CsNbF6 (space group R-3), -0.5% uniaxial strain along [0001] by DFT-PBEsol -> static dielectric constant 6.7
cubic HfO₂ (space group Fm-3m) by DFT (LDA) -> computed direct band gap 3.696 eV; vs experimental value: HfO2 (phase not stated): smallest direct gap 5.9 eV
Ta2O5 (space group Pmm2) by HSE06@PBE -> computed bandgap 3.85 eV; vs experimental value: Ta2O5 (phase not stated): band gap 4.2 eV (300 K)
WMoS₄ (space group P-6m2), +0.75% biaxial strain in the (0001) plane by r2SCAN+rVV10 -> strain energy E_s 1.825 meV/atom, direction-averaged in-plane stress σ_ip (positive for tension) 2.208 GPa
TaNbNi2Al4 (space group Cm) by DFT-PBE -> density of states N(E) averaged over approximately E_F ± 0.2 eV 0.758 states/eV per atom
TaNbVN₃ (space group P-6), -1.5% biaxial strain in the (0001) plane by PET-MAD-S 1.6 (machine-learned potential) -> average volume per atom 10.5 Å³ per atom
face-centered cubic Au, at 7.5 GPa by DFT-PBEsol -> unit-cell edge length a 4.030 Å, ρ 19.98 g cm⁻³, avg. NN distance r_NN 2.850 Å, shortest Au–neighbor distance in the first coordination shell 2.850 Å, maximum first-shell Au–neighbour separation r_max 2.850 Å, change in cell volume -3.739 %; vs experimental value: Au (fcc, Fm-3m) at ambient pressure: a = 4.078 Å; Au (native gold, Fm-3m) at ambient pressure: density 19.3 g/cm³
Pb₂HfTiS₆ (space group Amm2) by GW (G0W0@PBE) -> computed bandgap 1.42 eV
NaBrF₆ (space group R-3) by DFT-PBEsol -> average volume per atom 13.5 Å³ per atom
AlSb (space group R-3m), at 4 GPa by DFT-PBEsol (remark: without LO-TO splitting) -> highest-frequency Γ mode without LO–TO splitting 220 1/cm; vs experimental value: AlSb (F-43m) at ambient pressure: highest zone-centre phonon 319 cm⁻¹ (infrared reststrahlen reflectivity)
InVP₂Br₂ (space group Pm), on the lattice of InVP2I2 by DFT (LDA) -> computed direct band gap 0.719 eV
RhTe₂ (space group Pnnm), +0.5% uniaxial strain along [010] by DFT-PBEsol -> maximum first-shell Te–neighbour separation r_max 2.963 Å, avg. transverse strain ε_T -0.160 %
Ge₂As₂Te₅ (space group P-3m1) by DFT-HSE06 -> computed bandgap 0.53 eV
ReFeCoNi (space group Pmmm) by WC (remark: not the ground state; doubtful: it includes the strain energy of another functional's geometry) -> E_f 0.09 eV atom⁻¹
ilmenite ZnSnO₃ by DFT-PBEsol (remark: without LO-TO splitting) -> highest-frequency Γ mode without LO–TO splitting 606 1/cm
AgCuAl3 (space group P2/m) by PET-OMat-S (machine-learned potential) -> E_f -0.06 eV atom⁻¹
Au₂GaBC₂ (space group P-6m2) by DFT (LDA) -> computed bandgap 0.00 eV
MgZnSSe (space group Pmm2), +2% uniaxial strain along [001], other dimensions held by DFT-PBE -> hole effective mass m_h* harmonically averaged over directions 0.441 m₀, strain energy E_s 1.972 meV/atom, longitudinal stress in uniaxial tension (+) or compression (−) 1.481 GPa
Hf₂NbN₃ (space group Cmcm) by DFT-PBEsol -> average volume per atom 11.1 Å³ per atom
LaScTa2O8 (space group Cm), +1.5% biaxial strain in the (001) plane by DFT-PBEsol -> computed bandgap 3.30 eV
ZrWMo₂Si₄ (space group Pmm2) by r2SCAN+rVV10 -> density of states N(E) averaged over approximately E_F ± 0.2 eV 0.454 states/eV per atom
RbSn2As3O12 (space group R-3) by PBEsol+D3 -> electron band mass 0.42 m₀
bilayer iridate Sr₃Ir₂O₇ (space group Ccce), +2% uniaxial strain along [100], other dimensions held by DFT-PBEsol -> strain energy E_s 3.197 meV/atom, longitudinal stress in uniaxial tension (+) or compression (−) 3.908 GPa
CdZnW₂O₈ (space group P2), +2.4% uniaxial strain along [100], other dimensions held by PBE0@PBE -> computed direct band gap 5.503 eV
SiPbN₂F₂ (space group Cmmm) by DFT-r2SCAN (remark: doubtful) -> density of states N(E) averaged over approximately E_F ± 0.2 eV 0.092 states/eV per atom
PtPdNi₂Ge₄ (space group Pm) by DFT (LDA) -> average volume per atom 14.3 Å³ per atom
MgAu6Zn (space group P4/mmm) by LAK -> density of states N(E) averaged over approximately E_F ± 0.2 eV 0.286 states/eV per atom
W3TaGe2Si6 (space group C2/m) by DFT-PBE -> density of states N(E) averaged over approximately E_F ± 0.4 eV 0.234 states/eV per atom
IrCoNiSi₆ (space group I4mm), -3% biaxial strain in the (001) plane by PET-MAD-S 1.6 (machine-learned potential) -> strain energy E_s 12.29 meV/atom, direction-averaged in-plane stress σ_ip (positive for tension) -4.848 GPa
Cs₄MgAs₂Cl₁₂ (space group R-3m) by DFT (LDA) (remark: doubtful: it includes the strain energy of another functional's geometry) -> E_f -1.72 eV atom⁻¹
Ba₂TiSnO₆ (space group P4/mmm), -2% biaxial strain in the (110) plane by DFT-PBEsol -> computed direct band gap 2.961 eV
Ge₄PbC₃ (space group P3m1) by GFN1-xTB (tight binding) -> bulk modulus 102 GPa